Simulation summary

r2SCAN run on cubic GaPO4 (space group P-43m) finished: atomic volume = 10 Å³ per atom [measured: GaPO4 (P3121): volume = 12.74 Å³/atom (293 K, diffraction)]